PBE gives monoclinic In2GaSb2As in Cm a cell length a of 14.86 Å, a length of lattice vector b of 4.478 Å and a lattice constant c of 6.366 Å. PBEsol predicts that the point defect Mo_W in tetragonal tungstic oxide in P4/ncc (1 in every 8 substituted) (remark: doubtful: the cells may differ in a second way, such as a distortion that only some of them made, so their differences needn't come from the stated change) has a cell length a of 5.323 Å, a lattice constant c of 7.713 Å, an avg. dopant–NN distance (5 neighbors) of 1.881 Å and a relative change in volume per atom of 0.506 %. PBE gives ReRu3 in P63/mmc a cell length a of 5.464 Å, a lattice constant c of 4.323 Å, a ρ of 14.54 g/cm³, an average distance from each atom to its closest neighbor of 2.672 Å and a closest atom–atom distance of 2.672 Å. PBEsol predicts that the point defect P_C in Nb2SC MAX phase in P63/mmc (1 in every 8 substituted) has a cell length a of 3.301 Å, a lattice constant c of 11.62 Å, an avg. dopant–NN distance (6 neighbors) of 2.440 Å and a relative change in volume per atom of 2.757 %. PBEsol gives the point defect Mg_Al (site 1 of 2) in trigonal ScGaAl2N4 in P3m1 (1 in every 8 substituted) a cell length a of 3.241 Å, a lattice constant c of 10.34 Å, an avg. dopant–NN distance (4 neighbors) of 2.065 Å and a relative change in volume per atom of 1.326 %. PBE gives the point defect Ag_Pd in monoclinic Sr2Pd2In in C2/c (x_Ag = 25%) a cell length a of 10.73 Å, a length of lattice vector b of 6.130 Å, a lattice constant c of 8.491 Å, an avg. dopant–NN distance (3 neighbors) of 2.886 Å and a relative change in volume per atom of 2.852 %. PBEsol predicts that rhombohedral KYO2 in R-3m has a cell length a of 3.437 Å, a lattice constant c of 18.46 Å, a ρ of 4.219 g/cm³, an average distance from each atom to its closest neighbor of 2.411 Å and an average distance from O to its 3 nearest neighbors of 2.292 Å. When KYO2 (R-3m) is measured, a = 3.47, c = 18.6 Å (α-NaFeO2 type). PBEsol gives the point defect In_Ge in trigonal GeSi3C3Sn in P3m1 (1 in every 4 substituted) a cell length a of 3.286 Å, a lattice constant c of 11.95 Å, an avg. dopant–NN distance (3 neighbors) of 2.733 Å and a relative change in volume per atom of 0.343 %. r2SCAN+D3(BJ) gives the point defect Ta_Ti in 1T-titanium disulphide in P-3m1 (1 in every 9 substituted) a cell length a of 3.398 Å, a lattice constant c of 5.718 Å, an avg. dopant–NN distance (6 neighbors) of 2.438 Å and a relative change in volume per atom of 0.284 %. PBEsol gives the point defect Cl_C (site 2 of 3) in rhombohedral Ta4NbC5 in R-3m (1 in every 20 substituted) a cell length a of 3.165 Å, a lattice constant c of 38.91 Å, an avg. dopant–NN distance (6 neighbors) of 2.498 Å and a relative change in volume per atom of 2.502 %. PBEsol predicts that K substituting for Ba in BaSrTi2O6 in Cm (1 in 4) has a cell length a of 5.564 Å, a length of lattice vector b of 5.559 Å, a lattice constant c of 7.851 Å, an avg. dopant–NN distance (12 neighbors) of 2.830 Å and a relative change in volume per atom of -0.730 %. r2SCAN gives orthorhombic PbSiGe2 in Pmn21 a cell length a of 4.147 Å, a length of lattice vector b of 8.420 Å and a lattice constant c of 5.951 Å. rev-vdW-DF2 predicts that monoclinic Ge4S2SeTe in Cm has a cell length a of 8.911 Å, a length of lattice vector b of 7.746 Å, a lattice constant c of 11.75 Å, a ρ of 4.941 g/cm³, an average distance from each atom to its closest neighbor of 2.523 Å and a conventional unit-cell parameter β of 111.6 °. PBE gives monoclinic ScB2N3 in C2/m a cell length a of 12.21 Å, a length of lattice vector b of 2.608 Å, a lattice constant c of 7.716 Å, a ρ of 3.292 g/cm³, an average distance from each atom to its closest neighbor of 1.583 Å and a conventional unit-cell parameter β of 117.0 °. PBEsol predicts that orthorhombic MoFe2B4 in Immm has a cell length a of 2.959 Å, a length of lattice vector b of 3.060 Å, a lattice constant c of 12.49 Å, a ρ of 7.370 g/cm³, an average distance from each atom to its closest neighbor of 1.929 Å and a closest atom–atom distance of 1.777 Å. Experiment gives MoFe2B4 (Immm) a = 2.984, b = 3.128, c = 12.7 Å (diffraction, on the paper's own axes). rev-vdW-DF2 gives the point defect As_Te (site 2 of 7) in trigonal GeBi2Sb2Te7 in P3m1 (1 in every 21 substituted) a cell length a of 4.317 Å, a lattice constant c of 23.65 Å, an avg. dopant–NN distance (3 neighbors) of 2.792 Å and a relative change in volume per atom of -1.576 %.